First-principles data

Q: What does bond-order (force field) give for zinc-blende GaAs (F-43m) (-3% biaxial strain in the (111) plane)?
A: The strain-induced change in total energy is 20.74 meV/atom and the mean biaxial stress (tension positive) is -5.021 GPa.

When GaInP2 (alloy, F-43m) is measured, the band gap is 1.9 eV (295 K).
Task: estimate the HSE06@PBE result for GaInP2 (No. 156).
Answer: calculated min. direct gap 1.411 eV